Q: What does PET-OMat-S (machine-learned potential) give for NaHgAs (P4/nmm)?
A: The mean atomic volume is 25.0 A^3/atom.

Q: What does PBEsol give for neutral antisite B on the Ni sublattice in Ni2B (dinickel boride) (I4/mcm) (24-site supercell)?
A: The DOS near EF (about ±0.4 eV) is 0.515 states/eV per atom.

Q: What does PW91 give for AlB5N6 (R3)?
A: The computed max. energy gap near EF is 5.245 eV and the computed ε(lowest unoccupied) − ε(highest occupied) is 5.245 eV.

Task: estimate the PET-OMAD-S (machine-learned potential) result for a neutral Na monovacancy (14-fold site) in NaPt3B (P6/mmm) (30-atom supercell, elemental reference states).
Answer: defect formation energy 1.64 eV

Q: What does PBEsol give for neutral antisite Al on the B sublattice in AlBN2 (R3m) (28-site supercell)?
A: The computed max. energy gap near EF is 2.916 eV and the computed ε(lowest unoccupied) − ε(highest occupied) is 2.916 eV.

Q: What does HSE06@PBE give for Li3Ga2AlO6(010) (C2/m) (film thickness 4.3 Å)?
A: The computed energy band gap is 3.70 eV.

Task: estimate the LDA result for PtNiSi(110) (F-43m) (film thickness 7.7 Å).
Answer: computed energy band gap 0.00 eV
Measurements on bulk PtNiSi (P-62m) find a band gap of 0 eV (metallic, no gap).

Q: What does LDA give for hcp titanium(11-20) (film thickness 5.8 Å)?
A: The surface energy γ is 2.38 J m⁻².
Experimentally, Ti (P63/mmc) has a mean surface energy of 1.7 J/m².